Calculated properties

wurtzite-derived magnesium germanium nitride; RS-DDH; calculated widest DOS gap near the Fermi level EF 4.641 eV; calculated energy gap between occupied and unoccupied states 4.641 eV [experiment: MgGeN2 (Pna21): band gap 4.28 eV (film, optical transmittance)]